First-principles data

Q: What does r2SCAN+rVV10 give for PtSeTe [P3m1] (at 1 GPa)?
A: The average volume per atom is 22.2 Å3/atom.

Q: What does PET-OMat-S (machine-learned potential) give for Zr3Si3N8 [R3]?
A: The average volume per atom is 12.0 Å3/atom.

Task: estimate the PBE+U result for AgFe3F10 [Cc].
Answer: cell parameter a 7.145 Å, lattice constant b 12.38 Å, c 9.963 Å and angle between the a and c axes of the conventional cell 90.10 deg

Task: estimate the SevenNet-l3i5 (machine-learned potential) result for L10 FeNi [P4/mmm].
Answer: average volume per atom 11.3 Å3/atom
As measured, FeNi (P4/mmm) has a volume of 11.49 Å³/atom (diffraction).

Task: estimate the DFT (PBEsol) result for PtPd [P4/mmm] (on the lattice of PdNi).
Answer: DOS within ~0.2 eV of E_F 1.309 states/eV per atom, Fermi-surface average of v_F 4.477 10⁵ m/s, G_H 140.8 GPa, modulus of elasticity (Hill average) 388.4 GPa, elastic modulus C11 692.1 GPa and elastic modulus C12 405.1 GPa

Q: What does hybrid DFT (HSE06) give for ordered Mg0.5Cd0.5Cu2SiSe4 [Pm]?
A: The calculated electronic band gap is 1.84 eV.

Task: estimate the DFT (PBEsol) result for Cs3NbO8 [I-42m].
Answer: electron band mass 1.73 m0

Q: What does DFT (PBE) give for ordered Si0.5Ge0.5 [R-3m]?
A: The average volume per atom is 22.1 Å3/atom.

Task: estimate the PBE0 result for ordered In0.25Ga0.75As [P-43m].
Answer: calculated lowest direct band-gap energy E_dir 1.210 eV
As measured, In0.25Ga0.75As (alloy, F-43m) has a band gap of 1.18 eV (film, strained on GaAs, optical measurement).

Q: What does DFT (r2SCAN) give for CrNb3Ti2N6 [P3m1]?
A: The DOS within ~0.4 eV of E_F is 0.381 states/eV per atom, the DOS spin polarization near E_F is -5.76 % and the maximum atom-resolved spin moment is 2.576 Bohr magnetons.

Q: What does PET-OMat-S (machine-learned potential) give for Hf3Ti3N4 [R32] (remark: without LO-TO splitting)?
A: The ω_max(Γ) is 629 cm-1.

Q: What does DFT (PBEsol) give for ZrSnO3 [R3m] (+1% biaxial strain in the (0001) plane)?
A: The cell parameter a is 5.943 Å, the c is 7.155 Å, the ρ is 5.870 g/cc, the nearest-neighbor distance averaged over all atoms is 2.070 Å, the minimum first-shell distance around O is 2.032 Å and the longest O bond length in the first coordination shell is 2.224 Å.